| compound | symmetry | case | theory | remark | highest Γ-point phonon frequency [cm⁻¹] | observed |
|---|---|---|---|---|---|---|
| NaCuSe | P4/nmm | +2% uniaxial strain along [110] | CHGNet 0.3.0 (machine-learned potential) | without LO-TO splitting | 144 | - |
| HfWV2Si4 | Pm, monoclinic | - | PET-OMat-S (machine-learned potential) | without LO-TO splitting | 450 | - |
| TiSiC2 | P6_3mc, hexagonal | (0001) biaxial strain, ε_∥ = -3%, ε_⊥ = 0 | GGA-PBEsol | without LO-TO splitting | 846 | - |
| ScYN2 | C2, monoclinic | - | PET-OMAD-S (machine-learned potential) | without LO-TO splitting | 616 | - |
| HfSe3 | - | sheet | GGA-PBEsol | without LO-TO splitting | 281 | - |
| MoMn5Ir2 | Amm2, orthorhombic | - | MACE-MPA-0 (machine-learned potential) | without LO-TO splitting | 203 | - |
| MoAl2 | Fm-3m, cubic | - | GGA-PBEsol | without LO-TO splitting | 283 | - |
| IrVO3 | R3c, rhombohedral | - | SevenNet-0 (machine-learned potential) | not the ground state; without LO-TO splitting | 543 | - |
| CdHgS2 | P3m1 | -2% uniaxial strain along [0001] | PET-MAD-S 1.6 (machine-learned potential) | without LO-TO splitting | 288 | - |
| NbP | I4_1md, tetragonal | biaxially strained by -0.5% in the (001) plane | MACE-MPA-0 (machine-learned potential) | without LO-TO splitting | 284 | unstrained NbP (I41md): highest zone-centre phonon = 391 cm⁻¹ (single crystal, Raman at room temperature) |
| ZnCuSi | P-62m, hexagonal | - | GGA-PBEsol | without LO-TO splitting | 363 | - |
| Ti | P6/mmm | - | MEAM (force field) | without LO-TO splitting | 254 | - |
| Hf2ZrSe6 | P-31m | - | r2SCAN+rVV10 | without LO-TO splitting | 234 | - |
| Ru | - | biaxially strained by +2.25% in the (0001) plane | optB86b-vdW | without LO-TO splitting | 263 | - |
| Mg4Zn3O7 | R-3m, rhombohedral | - | SevenNet-l3i5 (machine-learned potential) | without LO-TO splitting | 602 | - |
| WMoO6 | Fm-3m | - | PBEsol+U | without LO-TO splitting | 1024 | - |